Calculated properties

C49-titanium disilicide by OFR2 (remark: doubtful: it includes the strain energy of another functional's geometry) => formation energy -0.54 eV per atom; vs measured: TiSi2 (Fddd): formation enthalpy -170.9 kJ/mol, or -0.5904 eV/atom (powder, high-temperature calorimetry)
Fe4Ca4P4C3N [I4mm] by PET-OMat-S (machine-learned potential) => formation energy -0.46 eV per atom